Computed values

Task: estimate the r²SCAN result for La3CoGa in C2/m.
Answer: ΔE_f -0.25 eV per atom

Task: estimate the r²SCAN result for SnTa8 in I4/mmm.
Answer: ΔE_f -0.01 eV per atom

Q: What does r²SCAN+rVV10 give for Ac2GeBr2 in R-3m?
A: The ΔE_f is -1.71 eV per atom.

Q: What does r²SCAN+rVV10 give for Mg2K2SbP in P4mm?
A: The ΔE_f is -0.75 eV per atom.

Task: estimate the r²SCAN result for PtK2F6 in P-3m1.
Answer: ΔE_f -2.38 eV per atom
Experimentally, PtK2F6 (P-3m1) has a formation enthalpy of -2055 kJ/mol (at 298 K, by solution calorimetry).

Task: estimate the r²SCAN result for Al3Au5Ca2 in Cmc2_1.
Answer: ΔE_f -0.61 eV per atom

Q: What does r²SCAN+U give for MnKF4 in P2_1/c?
A: The ΔE_f is -2.97 eV per atom.

Q: What does r²SCAN+rVV10 give for RbFr2As in P6_3/mmc?
A: The ΔE_f is -0.40 eV per atom.

Q: What does r²SCAN give for Mo2SmO7F in P2/c?
A: The ΔE_f is -2.69 eV per atom.

Task: estimate the r²SCAN+rVV10 result for C6H12O2 in P-1.
Answer: ΔE_f -0.35 eV per atom

Q: What does r²SCAN give for RhBa in Cmcm?
A: The ΔE_f is -0.22 eV per atom.

Q: What does r²SCAN+rVV10 give for PuOCl in R-3m?
A: The ΔE_f is -3.11 eV per atom.
As measured, PuOCl (P4/nmm) has a formation enthalpy of -222.8 kcal/mol (298 K).

Task: estimate the r²SCAN result for Sn2CaS3 in P2_1/m.
Answer: ΔE_f -1.08 eV per atom

Q: What does r²SCAN+rVV10 give for SbSeBr in Pnma?
A: The ΔE_f is -0.49 eV per atom.

Task: estimate the r²SCAN result for Hf2CdTeO8 in Cmmm.
Answer: ΔE_f -2.46 eV per atom

Q: What does r²SCAN give for Mg2B in R3m?
A: The ΔE_f is -0.07 eV per atom.

Task: estimate the r²SCAN result for InPtGe in P4/nmm.
Answer: ΔE_f -0.45 eV per atom

Task: estimate the r²SCAN result for BaGa5 in P6/mmm.
Answer: ΔE_f -0.29 eV per atom

Q: What does r²SCAN give for BaCm(PO4)2 in C2/c?
A: The ΔE_f is -2.89 eV per atom.

Q: What does r²SCAN give for AlIn2AuBa in I4mm?
A: The ΔE_f is -0.57 eV per atom.

Q: What does r²SCAN give for RuMo3Nb4 in Pmmm?
A: The ΔE_f is -0.21 eV per atom.

Task: estimate the r²SCAN result for YAsO3 in R3m.
Answer: ΔE_f -2.58 eV per atom

Q: What does r²SCAN+rVV10 give for C13H7ClF3NO2S in P-1?
A: The ΔE_f is -0.28 eV per atom.

Task: estimate the r²SCAN result for IrMn5Ta6 in Immm.
Answer: ΔE_f -0.18 eV per atom

Q: What does r²SCAN+U give for Cr2AlInO6 in R3?
A: The ΔE_f is -2.47 eV per atom.

Q: What does r²SCAN give for IrRh3Y2Si4 in P-4m2?
A: The ΔE_f is -1.19 eV per atom.

Task: estimate the r²SCAN result for InIrBa4 in C2/c.
Answer: ΔE_f -0.31 eV per atom

Q: What does r²SCAN give for InRh2Ba2 in Immm?
A: The ΔE_f is -0.39 eV per atom.

Q: What does r²SCAN give for ZrBaNaF7 in Pnma?
A: The ΔE_f is -3.96 eV per atom.

Q: What does r²SCAN give for NpBa2Rb2O6 in C2/m?
A: The ΔE_f is -2.73 eV per atom.

Task: estimate the r²SCAN+U result for VSb3(PO4)4 in Pm.
Answer: ΔE_f -2.15 eV per atom

Q: What does r²SCAN+rVV10 give for PbK2SeS in P2_1/m?
A: The ΔE_f is -1.04 eV per atom.